Simulation summary

r2SCAN gives IrCoSi in P4/nmm, #129 (remark: doubtful: a missing or small moment may come from starting with too little spin, or none) a lattice constant a of 3.539 Å, a lattice constant c of 5.845 Å, a density of 12.67 g/cm³, a mean distance to the nearest neighbour of 2.310 Å and a mean distance from Si to its 9 nearest neighbours of 2.422 Å.
In the lab, Cr2N (P-31m) shows a = 4.811, c = 4.477 Å (diffraction) and a density of 6.51 g/cm³ (hexagonal, theoretical density). r2SCAN gives β-Cr2N in P-31m a lattice constant a of 4.741 Å, a lattice constant c of 4.378 Å, a density of 6.898 g/cm³, a mean distance to the nearest neighbour of 1.907 Å and a mean distance from Cr to its 3 nearest neighbours of 1.920 Å.